DFT results

Formula	Space group	System	observed	Method	Remark	Result
BeIn2Se4	I-42m	for T = 300 K	-	r2SCAN+rVV10	-	phonon frequency below which 50% of the heat is carried 36 1/cm; phonon frequency below which 90% of the heat is carried 66 1/cm
titanium diantimonide (TiSb2)	I4/mcm	-	bulk modulus = 91 GPa (CuAl2-type, resonant ultrasound spectroscopy)	r2SCAN	-	rate of change of the top mode's frequency with pressure 6.5 cm-1/GPa; Grueneisen coefficient of the highest-lying vibrational mode 2.21; minimum mode Grüneisen parameter γ_min (ω ≥ 50 cm-1) 1.23; elastic bulk modulus 93 GPa
paraelectric barium monoaluminate	-	positive charge carriers (holes)	-	r2SCAN + SOC	-	thermoelectric power (TEP) at 600 K with doping of 1e+18 per cubic centimetre 818 uV/K; thermoelectric power (TEP) at 600 K with doping of 1e+19 per cubic centimetre 619 uV/K; thermoelectric power (TEP) at 600 K with doping of 1e+20 per cubic centimetre 420 uV/K; thermoelectric power (TEP) at 600 K with doping of 1e+21 per cubic centimetre 219 uV/K
Sr2Hf3S8	C2/m	-	-	r2SCAN+rVV10	-	mean atomic volume 25.2 Å³/atom
Co(SO4)F	P-1	for T = 300 K	-	r2SCAN+U	-	κ_L 3.5 W m-1 K-1; κ_lat without phonon-isotope scattering 3.5 W m-1 K-1; phonon thermal conductivity κ_ph in grains of size 100 nm 2.9 W m-1 K-1; lattice contribution to the thermal diffusivity 1.5 mm²/s; isochoric heat capacity per unit volume 2.34 MJ/(m³ K); heat-capacity-weighted anharmonic phonon linewidth as a percentage of frequency 3.0
Ge2TeSe	R-3m	-	-	r2SCAN	-	calculated band gap 0.28 eV
IrSbP	P2_1/c	-	-	HSE06	-	ion-clamped dielectric constant 16.1; refraction index 4.01; n_max − n_min 0.161; reflectivity below the band gap 0.361; electronic polarizability volume 11.1 Å³ per formula unit
Ca4P2Te	Fd-3m	-	-	r2SCAN+rVV10	-	average phonon frequency of the Ca atoms 174 1/cm; average phonon frequency of the P atoms 226 1/cm; average phonon frequency of the Te atoms 80 1/cm
americium(II) iodide (AmI2)	P2_1/c	-	-	r2SCAN+rVV10	without LO-TO splitting	top zone-centre optical mode 117 1/cm
Sc2SeS2	Immm	CB electrons	-	r2SCAN + SOC	-	peak thermoelectric power factor per relaxation time at 300 K 20 ×10¹⁰ W/(m K² s); peak thermoelectric power factor per relaxation time at 600 K 52 ×10¹⁰ W/(m K² s); peak thermoelectric power factor per relaxation time at 900 K 80 ×10¹⁰ W/(m K² s)
AgCoF5	C2/m	-	-	r2SCAN+U	has imaginary modes; without LO-TO splitting	top zone-centre optical mode 553 1/cm
CoInGaO4	Imma	at 300 K	-	r2SCAN+U	-	κ_ph ∥ a 22 W m-1 K-1; κ_L,b 22 W m-1 K-1; κ_ph ∥ c 22 W m-1 K-1
BaSrMgP2	Cmc2_1	-	-	HSE06 + SOC	-	intrinsic Seebeck coefficient at 900 K -409 uV/K
RbVBr3	P6_3cm	-	-	r2SCAN+U+rVV10	-	average phonon frequency of the Rb atoms 52 1/cm; average phonon frequency of the V atoms 201 1/cm; average phonon frequency of the Br atoms 106 1/cm
Cu3N	Pm-3m	-	-	r2SCAN	-	ion-clamped dielectric constant 12.5; lattice contribution to the static dielectric constant 0.36; refraction index 3.54; n_max − n_min 0.000; reflectivity below the band gap 0.313; electronic polarizability volume 10.3 Å³ per formula unit
Y2Al3Si2	C2/m	-	-	r2SCAN	-	high-energy cut-off of the phonon spectrum 50 meV
HfGeSe	P4/nmm	-	-	PBEsol + SOC	-	ħω_ph at 50% of cumulative ρ(77 K) 16 meV
Ba4Te2SeS	P2/m	-	-	r2SCAN + SOC	-	intrinsic σ/τ along the most conductive axis at 900 K 0.00016 ×10¹⁸ per Ω m s; electrical conductivity divided by relaxation time (undoped, second-best conducting axis, 900 K) 0.00016 ×10¹⁸ per Ω m s; electrical conductivity divided by relaxation time (undoped, third-best conducting axis, 900 K) 0.00013 ×10¹⁸ per Ω m s
Nd2O2(O2)	C2/m	CB electrons	-	r2SCAN + SOC	-	thermoelectric power (TEP) at 600 K with doping of 1e+18 per cubic centimetre -682 uV/K; thermoelectric power (TEP) at 600 K with doping of 1e+19 per cubic centimetre -484 uV/K; thermoelectric power (TEP) at 600 K with doping of 1e+20 per cubic centimetre -292 uV/K; thermoelectric power (TEP) at 600 K with doping of 1e+21 per cubic centimetre -131 uV/K
Ge4Te3Se	R3m	for T = 300 K	-	r2SCAN+rVV10	-	size of cubic forces relative to harmonic forces in per cent for classical thermal motion 24; percentage of the inverse lifetime of heat-carrying phonons due to four-phonon collisions 11; percentage contribution of tunneling to thermal conductivity 7
CaY2Te4	P2/m	-	-	r2SCAN+rVV10	-	convex hull distance ΔE_hull 13 meV atom⁻¹; E_coh 4.73 eV/atom; ρ_calc 5.06 g/cm³; formation energy per atom including spin-orbit coupling -1.732 eV/atom
Sr4NF5	Immm	-	-	r2SCAN	-	constant-volume specific heat (Cv, 298 K) 0.493 J/g·K
NaCrGe2O6	C2/c	-	-	r2SCAN+U	-	convex hull distance ΔE_hull 0.0 meV atom⁻¹; ρ_calc 4.59 g/cm³
Sr2AgIn3	Cm	-	-	r2SCAN	-	Δ_SC 0.037 meV; London penetration length 68 nm; SC coherence length (ξ) 2000 nm; phonon-enhanced Sommerfeld coefficient 11 mJ/(K² mol of formula units); spin-summed Fermi-level DOS 0.52 per eV per atom; Drude plasma frequency 3.4 eV